We ran Ziman's formula (on r2SCAN's electron-phonon coupling, with PBEsol's spin-orbit correction) on K2AgAu2 (Immm) (spin-orbit: if heavy) and found that its (1/ρ)(dρ/dT) of the phonon-limited resistivity at 300 K in r2SCAN with any SOC correction is 0.340 % per K.

We ran an optimally tuned hybrid (PBE-based) on triclinic NaW2SbO8 (P1, No. 1) and found that its tuned short-range Fock exchange fraction α is 23.2 % and its second central moment of the Wannier function used in the tuning procedure is 1.11 Å².

We ran r2SCAN+rVV10 on triclinic Sb3AsO6 (P-1, No. 2) and found that its bulk modulus K is 21 GPa.

We ran HSE06 with spin-orbit coupling where it matters, over all directions on orthorhombic PdPtSe2 (Pmmm, No. 47) (carriers: both) and found that its CBM effective mass is 0.68 m0.

When tetragonal Ac2CuO4 (I4/mmm, No. 139) is calculated with HSE, the highest Γ-point phonon frequency without LO–TO splitting (HSE06) is 641 cm-1, the Raman scattering efficiency of the strongest peak above 50 cm⁻¹ (HSE06) is 44.2 10⁻⁹ per cm and steradian, the sum of HSE06 scattering efficiencies of all Raman peaks above 50 cm⁻¹ excluding longitudinal optical phonons is 75.0 10⁻⁹ per cm and steradian, the area of the most intense Raman band as a percentage of the total spectral area (HSE06) is 59 % and the dominant Raman peak frequency from the HSE06 hybrid functional is 204 cm-1.

We ran r²SCAN on orthorhombic K2ReN3 (Cmcm, No. 63) and found that its formation enthalpy is -0.44 eV per atom.

When tetragonal ZrTiO4 (zirconium titanate) (I41/amd, No. 141) is calculated with r2SCAN+U, the bulk modulus K is 204 GPa. Experimentally, ZrTiO4 (columbite-type (alpha-PbO2), disordered cations, Pbcn) has a bulk modulus of 144 GPa (ceramic, 300 K, high-pressure x-ray diffraction).

When trigonal CsCu3O2 (P-3m1, No. 164) is calculated with r2SCAN+U, the ρ is 4.71 g/cm³.

When Sn2IrO6 (P42/mnm) (temperature: 300) is calculated with Boltzmann equation in r2SCAN, the mean phonon Γ/ω at 300 K (r2SCAN BTE) is 0.68 % and the wave-like tunneling fraction of the lattice thermal conductivity at 300 K from the Boltzmann transport equation with r2SCAN is 0.91 %.

When hexagonal LaZnSi (P-6m2, No. 187) is calculated with GGA-PBEsol, the volume per atom is 21.8 Å^3/atom.

We ran r²SCAN on orthorhombic Mg2AlSbN4 (Pmn21, No. 31) and found that its bulk modulus K is 147 GPa.

We ran r2SCANh on trigonal Sr4Mg3Zn5N8 (P3m1, No. 156) and found that its calculated E_gap is 2.01 eV.

We ran Boltzmann equation in r2SCAN on rhombohedral GaAl4N5 (R3m, No. 160) (temperature: 300, grain: 20) and found that its κ_l,avg (300 K, phonon BTE, r2SCAN) is 131.58 W/mK, its lowest directional κ_L at 300 K (r2SCAN, phonon BTE) is 58.63 W/mK, its κ_L anisotropy (max/min) at 300 K from the r²SCAN phonon BTE is 2.87, its mean phonon Γ/ω at 300 K (r2SCAN BTE) is 0.20 % and its average lattice thermal conductivity at 300 K for a grain size of 20 nm (r2SCAN) is 22.8 W/mK.

When Ti2Ni2GeSi (P-4m2) is calculated with HSE, the calculated E_g^dir is 0.94 eV.

We ran GGA-PBEsol on Ti7WN8 (Fm-3m) and found that its volume per atom is 9.4 Å^3/atom.

We ran GGA-PBEsol on orthorhombic NbTeSe (Imm2, No. 44) and found that its total magnetic moment per atom is 0.00 Bohr magnetons per atom.

When orthorhombic SiPF7(201) (Pmn21, No. 31) is calculated with r2SCAN+rVV10, the surface energy per unit area is 0.10 J/m^2.

We ran r2SCAN with the coupling to phonons on hexagonal ZrTaB4 (P6/mmm, No. 191) and found that its electronic heat capacity coefficient γ_el (r2SCAN functional) is 4.14 mJ/(mol K²).

We ran r²SCAN on K2Be2Si3O9 (P21/c) and found that its ρ is 2.63 g/cm³, its ΔE vs. competing phases is -17 meV per atom and its cohesive energy of the solid is 5.95 eV per atom.

When trigonal Zr3Te2I6 (P-3m1, No. 164) is calculated with HSE, the calculated E_gap is 0.00 eV.

When cubic Cs6Te (Fd-3m, No. 227) is calculated with r²SCAN, the volume per atom is 134.0 Å^3/atom.

We ran rev-vdW-DF2 on hexagonal InC3Te (P-6m2, No. 187) and found that its total magnetic moment per atom is 0.00 Bohr magnetons per atom.

We ran r2SCAN+rVV10 on monoclinic Y2Ge2O7 (yttrium pyrogermanate) (C2/m, No. 12) and found that its volume per atom is 14.0 Å^3/atom. As measured, Y2Ge2O7 (P41212) has a volume of 13.02 Å³/atom (diffraction).

When trigonal LaSbSiO6 (P312, No. 149) (temperature: 300) is calculated with r²SCAN, the κ_ph ∥ c (300 K, BTE, r2SCAN) is 7.60 W/mK.